Simulation summary

LiCdPO4 (#82), (110)-plane biaxial strain: -1.6% by DFT (PBE) -> volume 13.6 Å³/atom; vs experimental value: unstrained LiCdPO4 (Pna21): volume = 11.54 Å³/atom (diffraction)
purple plague (AuAl2) (Fm-3m) by DFT (PBE) -> volume 18.5 Å³/atom; vs experimental value: volume = 18.00 Å³/atom (diffraction)
HgPSeS2, 2D sheet, keeping the HgSbSeS2 lattice by DFT (PBE) -> calculated smallest direct gap 1.803 eV
AuGaF4 (#65) by PBE+D3(BJ) (remark: doubtful: the gap is so narrow that the bands may be inverted) -> mean electron effective mass 0.61 m_e
HfSTe, 2D sheet by r2SCAN meta-GGA -> work function 4.95 eV
BaPbTi2O6 (#25), (100)-plane biaxial strain: -1.5% by r2SCAN meta-GGA (remark: doubtful: it relaxed to a cell whose proportions differ from the given one's by over 8%) -> hole mass (harmonic mean over directions) 1.229 m_e, energy relative to the unstrained cell 4.090 meV/atom, mean in-plane stress, positive in tension -3.279 GPa
IrZn (#194) by r2SCAN meta-GGA -> calculated band gap 0.00 eV
K2ZrMoO6 (P4/mmm) by PET-OMat-S (machine-learned potential) (remark: without LO-TO splitting) -> highest zone-center phonon frequency 728 cm-1
Zn2Ni3O5 (#166), magnetic ordering: ferromagnetic by DFT (PBE) -> lattice constant a 3.026 Å, lattice constant c 36.84 Å, density 6.598 g/cm³, mean distance to the nearest neighbour 2.132 Å
Ru2PtAgAl4 (R-3m) by DFT (PBE) -> volume 14.3 Å³/atom
InSbSeTe2, 2D sheet by HSE06@PBE (remark: doubtful: the step to a band edge, which was taken from another method's bands, may not hold here) -> electron affinity 4.79 eV
θ-TaN, ε_biax = -3% in the (0001) plane, all other strains zero by LAK -> calculated band gap 0.00 eV; vs experimental value: unstrained TaN (ε, hexagonal B35): band gap = 0 eV (a metal, no gap)